Calculated properties

| formula | space group | case | theory | remark | result | observed |
|---|---|---|---|---|---|---|
| Zn3MgO | Pm-3m | - | HSEsol+SOC | without LO-TO splitting | top zone-centre optical mode 272 1/cm | - |
| HfZrCo2Pt2Zn2 | P-4m2 | - | SevenNet-l3i5 (machine-learned potential) | - | mean atomic volume 15.4 Å^3/atom | - |
| HfTi2Zn2Al2 | Cm | Cm order with 50% unlike pairs | r²SCAN+SOC | - | density of electronic states g(E) within roughly 0.4 eV on either side of the Fermi level 0.685 states/eV per atom | - |
| C8H7BrO2 | P-1 | at 6 GPa | PET-OMat-S+D3(BJ) (machine-learned potential) | - | lowest zone-centre optic mode frequency (negative when imaginary) 15.95 1/cm | - |
| ordered Sn0.25Ge0.125Si0.625 | Imm2 | - | DFT (LDA) | doubtful: it includes the strain energy of another functional's geometry | formation energy 0.13 eV per atom | - |
| RuCo5 | P-62m | - | DFT-PBEsol | - | formation energy 0.09 eV per atom | - |
| Mg3Pd4Sn2 | P-3m1 | - | PET-MAD-S 1.6 (machine-learned potential) | - | mean atomic volume 17.0 Å^3/atom | - |
| scheelite-type HfGeO4 | - | - | DFT-r2SCAN | - | length of lattice vector a 4.847 Å; unit cell dimension c 10.48 Å; mass per unit volume 8.503 g/cm^3; mean distance to the closest neighbouring atom 1.833 Å | a = 4.849 Å (scheelite, X-ray diffraction) |
| CuIn3As2Se2 | P-4m2 | - | PBEsol+D3(BJ) | doubtful: it includes the strain energy of another functional's geometry | formation energy -0.22 eV per atom | - |
| InBi | P42/mnm | - | B1WC | doubtful: the run may have ended in a false, metastable or unconverged electronic or spin state | calculated Eg (direct) 0.307 eV | - |
| Pt9AuSn2 | P4/mmm | - | HISS | - | density of electronic states g(E) within roughly 0.4 eV on either side of the Fermi level 0.569 states/eV per atom | - |
| MgZn6S6Se | R3m | -2% biaxial strain in the (0001) plane | DFT-r2SCAN | - | calculated Eg 2.18 eV | - |
| Sb | Pm-3m | - | PBEsol+D3(BJ) | - | mean atomic volume 27.4 Å^3/atom | volume = 31.55 Å³/atom (diffraction) |
| PdAuAg2Sn6 | P2 | -0.8% uniaxial strain along [100] | PET-OMat-S (machine-learned potential) | doubtful: it relaxed to a cell whose proportions differ from the given one's by over 8% | strain energy per atom 0.116 meV/atom; applied uniaxial stress (σ > 0 for tension) -0.176 GPa | - |
| YGe | F-43m | - | DFT-r2SCAN | - | mass per unit volume 3.880 g/cm^3; mean distance to the closest neighbouring atom 2.821 Å; length of lattice vector a 6.515 Å; shortest distance between yttrium and a neighbouring atom 2.821 Å | - |
| CoPd2NiSi4 | Pm | -3% biaxial strain in the (001) plane | DFT-PBEsol | - | calculated Eg 0.00 eV | - |
| CdHgZn6Te8 | Cm | +3% uniaxial strain along [010] | DFT-PBEsol | - | mean atomic volume 29.8 Å^3/atom | - |
| Bi2TeO6 | Cmce | -2% biaxial strain in the (100) plane | r²SCAN50 | - | calculated Eg (direct) 5.862 eV | - |
| mu-Nb7Co6 | - | +1.5% uniaxial strain along [11-20] | DFT-PBEsol | - | mean atomic volume 13.9 Å^3/atom | - |
| CdGa2O4 | R3m | - | DFT-PBEsol | - | bulk modulus B0 168 GPa | - |
| Au2CuPbTe4 | I-42m | - | DFT-PBEsol | - | lowest zone-centre optic mode frequency (negative when imaginary) 32.87 1/cm | - |
| Pd2CuAl | Fm-3m | - | BEEF-vdW | - | formation energy -0.60 eV per atom | - |
| Na2CaSiSe4 | I-42m | - | MVS | - | direction-averaged hole mass mh (harmonic mean) 0.930 m₀ | - |
| Ni2Cu | P2/m | - | EAM (force field) | - | mean atomic volume 11.2 Å^3/atom | - |